First-principles data

compound; symmetry; case; functional; remark; result; observed
indium phosphide (InP); -; (001) in-plane biaxial strain of +1%, no out-of-plane cell relaxation; PET-OMAD-S+D3(BJ) (machine-learned potential); without LO-TO splitting; highest zone-center phonon 299 cm-1; unstrained InP (zinc blende (B3), F-43m): highest zone-centre phonon = 306.9 cm⁻¹ (confocal micro-Raman)
MoSeTe; P-6m2; +0.75% uniaxial strain along [1-100]; PBE+D3(BJ); -; volume 22 Å³/atom; -
hexagonal boron nitride (BN); P6_3/mmc; (0001) in-plane biaxial strain of +2%, no out-of-plane cell relaxation; vdW-DF-cx; -; lowest optical phonon at the zone centre (negative if imaginary) 47.66 cm⁻¹; -
trigonal MgZn2Te3; P3m1; -0.8% (11-20) biaxial strain; r2SCAN; -; "lattice constant a 4.373 Å; lattice constant c 21.54 Å; density 4.970 g/cm³; mean distance to the nearest neighbour 2.659 Å; shortest distance from Mg to its first shell of neighbours 2.731 Å; longest distance from Mg to its first shell of neighbours 2.788 Å"; -
In2GaBP4; Pm; -; PBEsol; doubtful: the gap is so narrow that the bands may be inverted; hole mass (harmonic mean over directions) 0.204 m_e; -
ZnSnO2; P4mm; -; LDA; -; volume 16 Å³/atom; -
trigonal MgZnO2; P3m1; +1.5% (11-20) biaxial strain; PBE; -; strain normal to the (11-20) plane -1.401 %; -
orthorhombic InGaAs2; Pmn2_1; -; LAK; -; hole mass (harmonic mean over directions) 0.125 m_e; -
monoclinic Gd3Al2P4; C2/c; -; PBE+U; -; "lattice constant a 12.61 Å; lattice constant b 9.852 Å; lattice constant c 6.217 Å; β of the conventional cell 93.30 °"; -
L12 Au3Cu; -; -; r2SCAN; -; mean Fermi velocity 9.584 10⁵ m/s; -
Cd5Se2Te3; R3m; -; PBE; -; formation energy -0.5 eV/atom; -
CaMg2Bi2; P-3m1; -0.5% biaxial strain in the (0001) plane; PBEsol; -; strain normal to the (0001) plane 0.332 %; -